DFT results

Crystal & Space group & Case & measured & Theory & Remark & Result \\
\hline
Cr$_{2}$AlC MAX phase & P6$_{3}$/mmc & - & - & r2SCAN+rVV10 & - & formation energy -0.14 eV atom⁻¹ \\
WOF4 & P-1 & - & WOF4 (C2/m): volume 14.86 Å³/atom (diffraction) & DFT-HSE06 & it relaxed far from the starting structure & cell volume per atom 19.9 Å3/atom \\
L12 LaPd3 & Pm-3m & - & a = 4.233 Å (ordered Cu3Au type) & r2SCAN+D4 & - & a-axis lattice constant 4.188 angstrom \\
tetragonal HfGeO$_{4}$ & I4$_{1}$/a & - & - & B3LYP & - & calculated energy band gap 6.31 eV \\
scheelite CaWO$_{4}$ & - & - & - & r2SCAN, harmonic & - & highest Γ-point phonon frequency including LO-TO splitting 925 1/cm \\
trirutile ZnTa$_{2}$O$_{6}$ & - & - & - & B3LYP & - & high-frequency dielectric constant ε$_{∞}$ 4.73 \\
HfB2O5 & P21/c & - & a = 4.384, b = 6.905, c = 8.973 Å (X-ray diffraction, on the paper's own axes) & HSE06+D3 & - & a-axis lattice constant 4.360 angstrom; cell length b 6.865 angstrom; lattice constant c 8.912 angstrom; unit-cell angle β 90.79 ° \\
α-SnS & - & - & static permittivity 32 (orthorhombic, distorted NaCl) & revPBE+D3 & - & low-frequency dielectric constant 48.5 \\
sylvanite AgAuTe$_{4}$ & - & - & - & BEEF-vdW & - & stiffness matrix element C33 64.4 GPa; stiffness matrix element C44 12.2 GPa; stiffness matrix element C66 19.9 GPa \\
β-RuP$_{4}$ & P$\bar{1}$ & - & band gap 0.64 eV (h, triclinic, powder, 400 to 550 K, thermal gap, twice the resistivity activation energy, resistivity vs temperature) & optB88-vdW & - & calculated smallest direct gap 1.25 eV \\
delafossite CuGaO$_{2}$ & - & - & band gap 2.55 eV (powder, optical absorption) & optB88-vdW & - & calculated energy band gap 0.88 eV \\
tetragonal BaMn$_{2}$P$_{2}$ & I4/mmm & - & volume 21.29 Å³/atom (diffraction) & rVV10 & - & cell volume per atom 18.9 Å3/atom \\
fluorite-type PbF$_{2}$ & - & - & longitudinal speed of sound 3.407 km/s (fluorite, 298 K, Hill average of single-crystal elastic constants, resonance), transverse speed of sound 1.717 km/s (fluorite, 300 K, Hill average of single-crystal elastic constants, ultrasonic pulse), Debye temperature 219 K (cubic) & vdW-DF-cx & - & longitudinal elastic wave velocity 3.64 km/s; transverse sound speed c$_{T}$ 1.72 km/s; T$_{D}$ 222 K \\
hexagonal EuIn$_{2}$As$_{2}$ & P6$_{3}$/mmc & - & a = 4.205, c = 17.887 Å (hexagonal) & DFT (LDA) & - & a-axis lattice constant 4.171 angstrom; lattice constant c 17.204 angstrom \\
monoclinic ZrCl$_{4}$ & P2/c & - & cohesive energy 4.28 eV per atom (heats of formation) & DFT-r2SCAN & - & cohesive energy 4.28 eV atom⁻¹ \\
B20 FeGe & - & - & - & revPBE+D3 & - & formation energy -0.24 eV atom⁻¹ \\
rock salt YbP & - & - & ordered moment 0.79 μB (for Yb) & PBE+D3 & - & μ$_{spin}$(Yb) 0.00 μ_B \\
defect chalcopyrite HgIn$_{2}$Te$_{4}$ & - & - & a = 6.186, c = 12.37 Å (defect chalcopyrite, 298 K, structure assignment uncertain) & optB88-vdW & - & a-axis lattice constant 6.342 angstrom; lattice constant c 12.609 angstrom \\
LiF & - & - & formation enthalpy -616 kJ/mol, or -3.192 eV/atom (298 K) & rVV10 & - & formation energy -3.11 eV atom⁻¹ \\
cubic Be$_{2}$C & Fm$\bar{3}$m & - & - & OFR2 & - & B$_{0}$ 198 GPa \\
half-Heusler ZrCoSb & F-43m & - & - & HSE06, corrected for spin-orbit coupling & - & calculated energy band gap 1.58 eV \\
pyrite-type ZnS$_{2}$ & - & - & - & PBE+D3 & - & cell volume per atom 17.2 Å3/atom \\
wurtzite-stannite Cu$_{2}$CdSiS$_{4}$ & - & - & volume 19.24 Å³/atom (diffraction) & DFT-r2SCAN & - & cell volume per atom 19.1 Å3/atom \\
orthorhombic CrSb$_{2}$ & Pnnm & - & CrSb2 (I4/mcm): saturation moment per atom 0.4 μB (saturation moment) & LAK & in its own antiferromagnetic order & magnetic moment 0.00 Bohr magnetons per atom \\
chalcopyrite AgGaSe$_{2}$ & - & - & bulk modulus 59.8 GPa (chalcopyrite) & optB88-vdW & - & B$_{0}$ 53 GPa \\
TiOBr & Pmmn & - & band gap 1.65 eV (bulk) & DFT-HSE06 & - & calculated energy band gap 2.19 eV \\
Th2Se5 & Pbcn & on the r2SCAN structure & - & HISS & - & calculated energy band gap 1.59 eV \\
NaYTe4O10 & P42/nbc & - & - & DFT-PBE & - & formation energy -1.57 eV atom⁻¹ \\
rock salt CeN & - & geometry: r2SCAN & formation enthalpy -1.715 eV/atom (298 K) & RPA & - & formation energy -1.58 eV atom⁻¹ \\
monoclinic OsGe$_{2}$ & C2/m & - & - & MS2 & - & a-axis lattice constant 8.963 angstrom; cell length b 3.074 angstrom; lattice constant c 7.641 angstrom; unit-cell angle β 119.15 ° \\
CdI2-type CoBr$_{2}$ & - & - & CoBr2 (P-3m1): band gap 3.0 eV (film, 1 layer, scanning tunnelling spectroscopy) & DFT-r2SCAN & - & calculated energy band gap 1.54 eV \\
Rb(H2SeO3)(HSeO3) & P212121 & on the r2SCAN structure & optical gap 4.84 eV (single crystal, 293 K, optical absorption edge) & r2SCANh & - & calculated energy band gap 5.42 eV \\